Au1 Fe2 Mn1 (space group No. 25) was studied in LDA (VWN) (remark: not the ground state), where its calculated band-gap energy equals 0.00 eV. SD-Li2PNO2 (+1% isotropic strain within the (010) plane) was studied in PBEsol, where its elastic strain energy equals 0.954 meV per atom and its mean in-plane normal stress in the tension-positive convention equals 2.010 GPa. hexagonal LaCl3 (-0.8% isotropic strain within the (0001) plane) was studied in PBE, where its calculated Eg^dir equals 3.876 eV. Measurements on unstrained LaCl3 (P63/m) find a band gap of 7.0 eV. Within PBE+D3(BJ), Cl1 Hf1 (space group No. 166) is found to have a density of states at the Fermi level of 0.235 states/eV per atom and a Fermi velocity averaged over the Fermi surface of 2.592 10⁵ m/s. Bi3 Sb5 (space group No. 160) was studied in MACE-MPA-0+D3(BJ) (machine-learned potential), where its elastic modulus C44 equals 11.66 GPa, its Poisson's ratio (Hill) equals 0.336, its longitudinal sound velocity vl (polycrystalline) equals 2.363 km/s, its shear sound speed (polycrystalline) equals 1.174 km/s and its Debye temperature ΘD from the average sound velocity equals 123.8 K. Within PBE, TlInNP (space group R3m) (at 6 GPa) is found to have a calculated band-gap energy of 0.00 eV. ordered Sn0.5Si4.5C (space group No. 143) (-1% isotropic strain within the (0001) plane) was studied in PBE, where its a-axis length equals 6.265 Å, its c-axis length equals 6.073 Å, its ρ_calc equals 3.182 g/cm^3, its mean nearest-neighbour (NN) spacing equals 2.009 Å, its shortest center-to-vertex distance in the Si coordination polyhedron equals 1.896 Å and its longest Si bond length in the first coordination shell equals 2.381 Å. Within PBE, In2S2Te (space group I4/mmm) is found to have a V/N of 24.4 Å³/atom. HfNb2Mo3N6 (space group P-6m2) (P-6m2 order with 17% unlike pairs) was studied in LDA (VWN), where its average DOS within approximately ±0.4 eV of the Fermi level equals 0.470 states/eV per atom. Within PBEsol, Al2 N3 Sc1 (space group No. 156) is found to have a calculated Eg^dir of 2.982 eV. Ca1 O6 Pb1 Ti1 Zr1 (space group No. 216) was studied in HSE06, where its calculated Eg^dir equals 4.057 eV. Within LDA+SOC, ordered Ba0.5Sr0.5TiO3 (space group No. 99) (+1.6% isotropic strain within the (001) plane) is found to have a calculated Eg^dir of 1.782 eV. Measurements on Ba0.5Sr0.5TiO3 (alloy, Pm-3m) find a smallest direct gap of 3.96 eV (film, optical transmittance). Within HSE06@PBE, tetragonal WO3 (space group P4/ncc) is found to have a calculated Eg^dir of 2.751 eV. When WO3 (P21/c) is measured, the smallest direct gap is 3.5 eV (direct optical gap, photoelectrochemical). Ta5NbN6 (space group Cm) was studied in PET-OMat-S (machine-learned potential), where its V/N equals 11.6 Å³/atom. B1 HfC was studied in LDA, where its E_form equals -1.02 eV per atom. Measurements on it find a formation enthalpy of -230.3 kJ/mol (B1, 298 K). Within PBEsol, Au4 In6 Rb1 (space group No. 187) is found to have an average DOS within approximately ±0.4 eV of the Fermi level of 0.327 states/eV per atom. Within r2SCAN, Br2 Mn1 O2 Ti1 (space group No. 25) (-1% isotropic strain within the (001) plane) is found to have a maximum local spin moment of 4.440 Bohr magnetons. Within PBE, Co1 Pt1 (space group No. 221) is found to have a ρ_calc of 15.43 g/cm^3, a mean nearest-neighbour (NN) spacing of 2.609 Å, an a-axis length of 3.012 Å and an average distance from the Pt site to its 8 nearest neighbors of 2.609 Å. In experiments on Co1 Pt1 (P4/mmm), the density is 15.5 g/cm³. A 2D sheet of O3 Sn2 Zn1 (biaxial strain ε∥ = +4%) was studied in PET-OMAD-S (machine-learned potential) (remark: without LO-TO splitting), where its highest phonon wavenumber at q = 0 (without LO–TO splitting) equals 508 cm⁻¹. Within PBE, a sheet of Mo2SeS3 (+1.6% biaxial strain in its plane) is found to have a lowest optical phonon frequency at Γ (imaginary shown as negative) of 131.0 cm⁻¹. As3 In6 N1 P2 (space group No. 157) was studied in PBE, where its bulk elastic modulus equals 59 GPa. Ba2 Mo1 O6 Ti1 (space group No. 225) was studied in PET-OMat-S (machine-learned potential), where its lowest optical phonon frequency at Γ (imaginary shown as negative) equals 119.5 cm⁻¹. As4 Mo3 Ta1 (space group No. 36) (+6.75% [001]/[010] shear strain) was studied in r2SCAN, where its average DOS within approximately ±0.4 eV of the Fermi level equals 0.544 states/eV per atom, its elastic strain energy equals 29.95 meV per atom and its σ_shear equals 8.371 GPa. Within PBE, Fe1 Mn1 Pd5 Pt1 (space group No. 47) (cell parameters taken from MnFePtNi5) is found to have a spin polarisation near the Fermi level of 3.68 % and a maximum local spin moment of 3.316 Bohr magnetons. TaN (space group P63/mmc) (on the lattice of TcN) was studied in r2SCAN, where its average DOS within approximately ±0.2 eV of the Fermi level equals 0.223 states/eV per atom and its Fermi velocity averaged over the Fermi surface equals 5.412 10⁵ m/s. Within PBEsol, ordered Cs0.5K0.5Br0.5I0.5 (space group No. 99) (-2% isotropic strain within the (100) plane) is found to have a c-axis length of 7.319 Å, a ρ_calc of 3.448 g/cm^3, a mean nearest-neighbour (NN) spacing of 3.440 Å, a shortest center-to-vertex distance in the Cs coordination polyhedron of 3.536 Å, a longest Cs bond length in the first coordination shell of 3.667 Å and a strain component in the direction normal to (100) of 1.806 %. Within PBE+U, RbFe11O17 (space group R3m) is found to have an E_form of -1.72 eV per atom. La3 O6 Sc1 (space group No. 8) was studied in PBE, where its E_form equals -3.42 eV per atom. Within LAK, Ge1 Mg2 O6 Zr1 (space group No. 146) is found to have a CBM effective mass of 0.60 m_0. PtPdNi2Ge4 (space group Pm) was studied in PBEsol, where its V/N equals 14.6 Å³/atom. Within SevenNet-l3i5 (machine-learned potential), antifluorite Be2Si (+0.5% isotropic strain within the (001) plane) is found to have a V/N of 12.3 Å³/atom. Within Tersoff (force field), SiGe (space group P1) (remark: without LO-TO splitting) is found to have a highest phonon wavenumber at q = 0 (without LO–TO splitting) of 475 cm⁻¹. Experimentally, Si0.5Ge0.5 (diamond-type random alloy, Fd-3m) has a highest zone-centre phonon of 490 cm⁻¹ (film, 300 K, Raman scattering).